D0c Pt3Al, Ni_Al defect, 12.5% Ni doping by hybrid DFT (HSE06) → electronic density of states near the Fermi level (within about 0.4 eV) 0.588 states/eV per atom
Mo2Ru3Co2 (P3m1, no. 156), W_Mo defect (site 2 of 4), 25% W doping by DFT-PBEsol (remark: doubtful) → net spin magnetisation per cell 4.137 μB
chalcopyrite-type zinc silicon diphosphide, Mg_Zn defect, substituted fraction x = 1/8 by DFT (r2SCAN) → computed energy gap between occupied and unoccupied states 1.567 eV
Au4Ag (C2/m, no. 12) by DFT-PBEsol → cell volume per atom 17 Å^3/atom
PdSn2 (Fm-3m, no. 225) by DFT (LDA) → computed band-gap energy 0.0 eV; vs lab value: PdSn2 (I41/acd): band gap 0 eV (a metal, no gap)
Zr3RhGa5 (10-10) (P-62m, no. 189), t_film = 22.9 Å by DFT (r2SCAN) → work function φ 3.6 eV
strontium oxyorthosilicate (Sr3SiO5) (P4/ncc, no. 130), Bi_Sr defect (6-fold site), substituted fraction x = 1/12 by DFT (LDA) → net spin magnetisation per cell 1 μB, maximum site-projected spin moment 0.521 μB
distrontium silicate (Sr2SiO4) (Fddd, no. 70), Ga_Si defect, substituted fraction x = 1/6 by hybrid DFT (HSE06) → computed widest band gap in the vicinity of the Fermi level 4.862 eV, computed energy gap between occupied and unoccupied states 0.348 eV, net spin magnetisation per cell 1 μB, maximum site-projected spin moment 0.227 μB